DFT results

At the DFT-PBEsol level, 8H-ZnS (pressure: 8 GPa) shows a cell parameter a of 3.682 Å, a lattice parameter c of 24.10 Å, a theoretical density of 4.574 g/cm³, a nearest-neighbor distance averaged over all atoms of 2.256 Å, a shortest S nearest-neighbour distance of 2.254 Å and a maximum first-shell bond length around sulfur of 2.260 Å. Measurements on ZnS (8H, P63mc) at ambient pressure find a = 3.82, c = 24.96 Å. Measurements on ZnS (wurtzite, P63mc) at ambient pressure find a density of 4 g/cm³ (293 to 298 K). At the DFT-PBE level, Pd$_{3}$Mg (Cmmm, no. 65) (uniaxially strained by -1.2% along [001]) shows a cell parameter a of 5.728 Å, a unit-cell parameter b of 7.462 Å, a lattice parameter c of 2.912 Å, a theoretical density of 9.167 g/cm³, a nearest-neighbor distance averaged over all atoms of 2.766 Å and a shortest Mg nearest-neighbour distance of 2.766 Å. According to DFT-PBEsol, MgGeN2 (R3m) has a cell parameter a of 3.203 Å, a lattice parameter c of 16.24 Å, a theoretical density of 4.312 g/cm³ and a nearest-neighbor distance averaged over all atoms of 1.884 Å. In experiments on MgGeN2 (Pna21), the density is 4.41 g/cm³ (X-ray density, X-ray powder diffraction). According to DFT-PBE, CuCoSi$_{2}$ (Pmn2$_{1}$, no. 31) has a cell parameter a of 3.419 Å, a unit-cell parameter b of 5.172 Å, a lattice parameter c of 5.662 Å, a theoretical density of 5.926 g/cm³, a nearest-neighbor distance averaged over all atoms of 2.291 Å and a shortest Cu nearest-neighbour distance of 2.278 Å. According to DFT-r2SCAN, ordered Mg$_{0.25}$Zn$_{0.75}$Te (Amm2, no. 38) (biaxial ε$_{∥}$ = +0.75%, (001) plane) has a cell parameter a of 4.412 Å, a unit-cell parameter b of 8.838 Å, a lattice parameter c of 12.32 Å, a theoretical density of 5.054 g/cm³, a nearest-neighbor distance averaged over all atoms of 2.671 Å and a shortest Zn nearest-neighbour distance of 2.647 Å. At the DFT-PBE level, θ-Al$_{2}$O$_{3}$ (biaxial ε$_{∥}$ = +1.5%, (001) plane) shows a cell parameter a of 12.11 Å, a unit-cell parameter b of 2.985 Å, a lattice parameter c of 5.636 Å, a theoretical density of 3.429 g/cm³, a nearest-neighbor distance averaged over all atoms of 1.809 Å and a shortest O nearest-neighbour distance of 1.772 Å. In the lab, Al2O3 (C2/m) shows a = 11.86, c = 5.63 Å (powder, X-ray diffraction, on the paper's own axes). In the lab, unstrained Al2O3 (θ, C2/m) shows a density of 3.56 g/cm³ (293 K). According to DFT-PBE, SnAsF (F-43m) (at 3 GPa) has a cell parameter a of 6.149 Å, a theoretical density of 6.074 g/cm³, a nearest-neighbor distance averaged over all atoms of 2.663 Å, a shortest As nearest-neighbour distance of 2.663 Å, a maximum first-shell bond length around arsenic of 2.663 Å and a volume change of -3.826 %. According to DFT-PBEsol, Ta$_{6}$CN$_{5}$ (P2/m, no. 10) (pressure: 1.5 GPa) has a cell parameter a of 5.360 Å, a unit-cell parameter b of 3.110 Å, a lattice parameter c of 7.568 Å, a theoretical density of 15.37 g/cm³, a nearest-neighbor distance averaged over all atoms of 2.171 Å and a shortest N nearest-neighbour distance of 2.175 Å. At the PBE+U level, Mn$_{2}$SO$_{6}$ (P4$_{2}$/mnm, no. 136) shows a cell parameter a of 4.650 Å and a lattice parameter c of 8.318 Å. At the DFT-PBEsol level, AlGaB$_{2}$N$_{4}$ (P3m1, no. 156) shows a cell parameter a of 2.855 Å, a lattice parameter c of 18.95 Å, a theoretical density of 4.328 g/cm³, a nearest-neighbor distance averaged over all atoms of 1.674 Å, a shortest B nearest-neighbour distance of 1.511 Å and a maximum first-shell bond length around boron of 1.733 Å. At the DFT-PBEsol level, Al$_{2}$GaN$_{3}$ (Immm, no. 71) shows a cell parameter a of 2.905 Å, a unit-cell parameter b of 4.107 Å, a lattice parameter c of 8.719 Å, a theoretical density of 5.290 g/cm³ and a nearest-neighbor distance averaged over all atoms of 2.030 Å. According to DFT-PBEsol, Co$_{6}$HfGe$_{6}$ (P6/mmm, no. 191) (biaxial ε$_{∥}$ = +2.4%, (0001) plane) has a cell parameter a of 5.099 Å, a lattice parameter c of 7.587 Å, a theoretical density of 9.409 g/cm³, a nearest-neighbor distance averaged over all atoms of 2.418 Å, a shortest Hf nearest-neighbour distance of 2.576 Å and a maximum first-shell bond length around hafnium of 3.174 Å.